DFT results

r2SCAN gives neutral V_Mn in Pt6Mn2B in Fm-3m (Mn-rich conditions) an E_form of 2.7 eV.
HSE06 gives thallium(III) phosphate in Cmcm a calculated E_g of 2.5 eV.
Experiment gives Ba3V2O8 (R-3m) a density of 5.14 g/cm³. r2SCAN+U predicts that palmierite-type barium orthovanadate has a density of 5.16 g/cm3 and a formation energy ΔE_cp relative to the most competing phases of -140 meV/atom.
r2SCAN gives NbZr15O32 in I222 (remark: the magnetic order is undecided) a total magnetic moment per atom of 0.0 μB/atom.
r2SCAN gives calcium hexaboride in Pm-3m a total magnetic moment per atom of 0.0 μB/atom.
r2SCAN gives NiZr8Hf2Sb5 in I422 a bulk elastic modulus of 124 GPa.
r2SCAN gives the (101) surface of HfFeSi in Pnma an E_ads(H) from r2SCAN of -1.204 eV.
Experiment gives YAlO3 (P63/mmc) a volume of 12.34 Å³/atom (diffraction). r2SCAN predicts that YAlO3 in P63cm has a V/N of 12 Å3/atom.
DD-r2SCANH with spin-orbit coupling predicts that Ga3SiCN3 in Pm has a calculated E_g of 4.3 eV.
r2SCAN predicts that Ni7Mn in Fm-3m has an E_form of the lowest-energy stoichiometric antisite pair of -0.06 eV.
r2SCAN predicts that Al2Ta4C in Fd-3m has a V/N of 15 Å3/atom.
r2SCAN gives K_i in polar orthorhombic zirconia a voltage for inserting one potassium atom of -4.32 V, a relaxation volume Ω_rel of an interstitial potassium atom of 55.7 Å3 and a difference in total cell magnetic moment (with minus without one interstitial K atom) of 1 Bohr magnetons.
r2SCAN predicts that O_i in Nb14S5 in Pnma has a binding energy (BE) of one additional O atom of 3.28 eV, a relaxation volume Ω_rel of an interstitial oxygen atom of 4.3 Å3 and a difference in total cell magnetic moment (with minus without one interstitial O atom) of 0.00 Bohr magnetons.
r2SCAN gives the PtNiSi2 (011) surface in P2_1/m (slab: large) an E_ads(H) from r2SCAN of -0.826 eV.
r2SCAN gives CdHg2 in I4/mmm an E_form of 0.0 eV per atom.
r2SCAN gives AgRe8Ce8Ca7H48 in F-43m (remark: the magnetic order is undecided) a total magnetic moment per atom of 0.1 μB/atom.
QSGW with the vertex gives BaIn2Te2S2 in Cccm a bandgap E_g (QSGW + vertex) of 3.22 eV and a vertex-corrected QSGW direct band gap of 3.41 eV.
r2SCAN gives the SnMgCu2Te4 (110) surface in I-4 (remark: may be polar) a surface energy per unit area of 0.4 J/m^2.
r2SCAN gives the Sn2PtRhSr (201) surface in P4/nmm a surface energy per unit area of 1.1 J/m^2.
r2SCAN predicts that the Mn2YO5 (100) surface in Pbam has a surface energy per unit area of 1.2 J/m^2.
r2SCAN predicts that Be_i in β-silicon nitride has a relaxation volume Ω_rel of an interstitial beryllium atom of 2.6 Å3 and a difference in total cell magnetic moment (with minus without one interstitial Be atom) of 0.00 Bohr magnetons.
r2SCAN+rVV10 gives Rb3OCl in Pnma a surface energy weighted by Wulff facet area fractions of 0.29 J/m^2, a largest {hkl} Wulff area fraction of 40 %, an equilibrium morphology flatness of 1.018, an equilibrium crystal shape (ECS) elongation of 1.01, an equilibrium crystal shape (ECS) sphericity Ψ of 0.93 and an E_form (5 nm NP) of -1.494 eV per atom.
r2SCAN gives EuC2 in I4/mmm a contribution of {001} to the surface area of the equilibrium crystal shape (ECS) of 26.6 %.
HSE06 gives LaOF in F-43m a total magnetic moment per atom of 0.0 μB/atom.